DFT results

| Compound | Space group | Case | Method | Remark | Result | observed |
|---|---|---|---|---|---|---|
| LiMgF<sub>3</sub> | R3c, no. 161 | - | DFT-r2SCAN | - | net moment 0.00 μB/atom | - |
| SrLa<sub>2</sub>Se<sub>4</sub> | I-42d, no. 122 | - | DFT-r2SCAN | - | density 5.88 g/cm³; energy above competing phases -5 meV/atom; cohesive energy 5.19 eV/atom | - |
| ZrB12 | Fm-3m | - | DFT-PBEsol | - | density 3.67 g/cm³; energy above competing phases 21 meV/atom; states at Fermi level 0.10 per eV per atom | density = 3.65 g/cm³ (cubic) |
| BaCu<sub>2</sub>GeTe<sub>4</sub> | Ama2, no. 40 | (110) face | r²SCAN+rVV10 | - | ionization energy 4.89 eV | - |
| SrMg4Pd | Pmma | - | revTPSS | - | volume 24.7 Å³/atom | - |
| CaV<sub>2</sub>O<sub>6</sub> | C2/m, no. 12 | - | DFT-HSE06 | - | bulk modulus in HSE06 41 GPa; shear modulus in HSE06 27 GPa; Young's modulus in HSE06 66 GPa | bulk modulus = 49.1 GPa (powder, high-pressure synchrotron X-ray diffraction) |
| Ce<sub>2</sub>FeO<sub>5</sub> | Pnma, no. 62 | - | DFT-r2SCAN | - | net moment 0.00 μB/atom | - |
| Ca<sub>3</sub>In<sub>2</sub>O<sub>6</sub> | Pmc2<sub>1</sub>, no. 26 | Ta<sub>In</sub> defect | the study of a defect (r²SCAN, against HSE06's band edges, with one trapped carrier's self-interaction removed) | - | defect's formation energy in mid-gap, under the growth that favours it -1.00 eV | - |
| Ti3Nb13 | Pm-3m | - | DFT-r2SCAN | - | density 7.83 g/cm³; energy above competing phases 32 meV/atom; cohesive energy 6.07 eV/atom; states at Fermi level 1.53 per eV per atom | - |
| Fe3NiSi | R3m | - | DFT-r2SCAN | - | energy of formation -0.20 eV/atom | - |
| L12 TiAl<sub>3</sub> | - | B<sub>i</sub> defect | DFT-r2SCAN | - | binding energy of one added B atom -1.26 eV; volume that one added B atom takes up 11.2 Å³; change of the cell's net moment with one B atom added 0.00 μB | - |
| Cs<sub>2</sub>NiFe(CN)<sub>6</sub> | Fm-3m, no. 225 | - | r²SCAN+rVV10 | - | shear modulus 20 GPa; Young's modulus 56 GPa | - |
| HgCdSeS | R3m, no. 160 | - | HSE06+D3 | - | computed least direct gap 0.74 eV; density 6.70 g/cm³; energy above competing phases 23 meV/atom | - |
| TiRuAs | Ima2, no. 46 | (110) face | RPBE | on (110), next to Ru and Ti, at a higher saddle than the lowest, with the bond at 1.23 Å | transition-state energy for splitting H2 in RPBE 0.08 eV | - |
| CaRhBi | Pnma, no. 62 | (100) face | DFT-PBEsol | - | work function 4.03 eV | - |
| PbGe<sub>3</sub>S<sub>4</sub> | Pm, no. 6 | - | DFT-r2SCAN | - | volume 23.0 Å³/atom | - |
| L12 YPt<sub>3</sub> | - | (221) face | DFT-r2SCAN | - | surface energy 1.87 J/m2 | - |
| Sc<sub>2</sub>MgSi<sub>2</sub> | P4/mbm, no. 127 | - | DFT-r2SCAN | - | bulk modulus 91 GPa | - |
| Pd9Si2 | Pnma | - | DFT-PBEsol | - | volume 14.2 Å³/atom | - |
| Ba<sub>2</sub>Cu<sub>6</sub>As<sub>3</sub> | P-62m, no. 189 | - | DFT-r2SCAN | - | net moment 0.00 μB/atom | - |
| MgS2O7 | P-1 | - | r²SCAN+rVV10 | - | shear modulus 25 GPa; Young's modulus 59 GPa | - |
| Ba<sub>16</sub>Mn<sub>7</sub>GaO<sub>32</sub> | C2/m, no. 12 | - | r²SCAN+U | - | energy of formation -2.62 eV/atom | - |
| CdZn4S5 | P3m1 | (11-21) surface | DFT-r2SCAN | may be polar | surface energy 0.51 J/m2 | - |
| Mn<sub>5</sub>Ir | Cmmm, no. 65 | (110) face | DFT-r2SCAN | - | work function 3.70 eV | - |